Q: What does DFT-LDA give for BeGeCTe (R3m) (on the lattice of BeSnCTe)?
A: The calculated electronic band gap is 0.00 eV.

Task: estimate the PBE+D3(BJ) result for NdOI (P4/nmm, no. 129) (under 2 GPa).
Answer: volume 22.8 Å³/atom

Q: What does PET-OMat-S (machine-learned potential) give for TiMoC (P3m1, no. 156) ((10-10) plane strained biaxially by +2.4%, remaining dimensions unchanged)?
A: The energy relative to the unstrained structure is 21.84 meV per atom and the direction-averaged in-plane stress σip (positive for tension) is 10.97 GPa.

Q: What does GGA-PBEsol give for ScInN2 (R-3m, no. 166) (-4.5% [0001] uniaxial strain)?
A: The mean transverse normal strain is 1.039 %.

Task: estimate the LAK result for Sn2GeSi (C2/m) (remark: doubtful).
Answer: average DOS within approximately ±0.2 eV of the Fermi level 0.028 states/eV per atom

Task: estimate the GGA-PBEsol result for GeSiO4 (P-421m, no. 113).
Answer: static dielectric constant 12.4

Q: What does GFN1-xTB (tight binding) give for InGa3O6 (R3, no. 146) (-0.8% biaxial strain parallel to (0001))?
A: The volume is 11.0 Å³/atom.

Task: estimate the r2SCAN+D3(BJ) result for In8TeSSe6 (R3m, no. 160) (-1% biaxial strain parallel to (0001)).
Answer: average electron effective mass 0.13 mₑ

Q: What does GGA-PBE give for CsNaSe (P4/nmm, no. 129)?
A: The static dielectric constant is 9.6.

Q: What does r2SCAN meta-GGA give for laffittite (AgHgAsS3) (-4.5% biaxial strain parallel to (001))?
A: The volume is 21.9 Å³/atom.
When unstrained AgHgAsS3 (Cc) is measured, the volume is 21.86 Å³/atom (diffraction).

Q: What does GGA-PBEsol give for IrRh2NiAl4 (Pmm2, no. 25)?
A: The average DOS within approximately ±0.2 eV of the Fermi level is 0.410 states/eV per atom.

Q: What does GGA-PBEsol give for Pd5NiGe3 (Amm2) (-2.4% biaxial strain in the (001) plane)?
A: The average DOS within approximately ±0.2 eV of the Fermi level is 0.231 states/eV per atom, the energy relative to the unstrained structure is 9.563 meV per atom and the direction-averaged in-plane stress σip (positive for tension) is -4.548 GPa.

Task: estimate the GGA-PBE result for hexagonal nickel sulphide (+1.2% biaxial strain parallel to (0001)).
Answer: volume 13.6 Å³/atom
Experimentally, unstrained NiS (P63/mmc) has a volume of 13.71 Å³/atom (300 K, diffraction).

Q: What does AM05 give for Mg10GeBi (C2, no. 5) (+1.6% biaxial strain parallel to (001)) (remark: doubtful)?
A: The energy relative to the unstrained structure is 2.257 meV per atom.

Task: estimate the GGA-PBE result for Cu (copper) (+3% biaxial strain parallel to (110)).
Answer: calculated electronic band gap 0.00 eV
In the lab, unstrained Cu (Fm-3m) shows a band gap of 0 eV (a metal, no gap).

Task: estimate the rSCAN result for SnReSe4 (P2/m, no. 10).
Answer: average DOS within approximately ±0.2 eV of the Fermi level 0.413 states/eV per atom, spin polarization near the Fermi level 17.72 % and maximum local spin moment 1.459 Bohr magnetons

Task: estimate the GGA-PBE result for Cs3BiSbBr9 (P3m1) (+1.2% uniaxial strain along [1-100]).
Answer: average electron effective mass 0.45 mₑ

Q: What does PET-MAD-S 1.6+D3(BJ) (machine-learned potential) give for HfGeSi2O8 (Imm2, no. 44) ((001) plane strained biaxially by +2%, remaining dimensions unchanged)?
A: The energy relative to the unstrained structure is 11.29 meV per atom and the direction-averaged in-plane stress σip (positive for tension) is 9.121 GPa.

Q: What does GGA-PBEsol give for RuCoAl2 (P4mm)?
A: The average DOS within approximately ±0.4 eV of the Fermi level is 0.602 states/eV per atom.

Task: estimate the DFT-LDA result for TaWMo (Fmm2).
Answer: average DOS within approximately ±0.2 eV of the Fermi level 0.463 states/eV per atom and mean Fermi speed 8.142 10⁵ m/s

Q: What does GGA-PBE give for TaNb3S8 (P2/m)?
A: The average DOS within approximately ±0.4 eV of the Fermi level is 0.476 states/eV per atom.

Task: estimate the PBE+SOC result for KBiTi2O6 (Fm-3m, no. 225) (under 6 GPa) (remark: doubtful).
Answer: average electron effective mass 0.33 mₑ

Q: What does optB88-vdW give for NaZn2Ga2 (I4/mmm, no. 139)?
A: The average DOS within approximately ±0.2 eV of the Fermi level is 0.415 states/eV per atom.

Q: What does GFN1-xTB (tight binding) give for germanium-II?
A: The average DOS within approximately ±0.2 eV of the Fermi level is 0.407 states/eV per atom and the mean Fermi speed is 12.68 10⁵ m/s.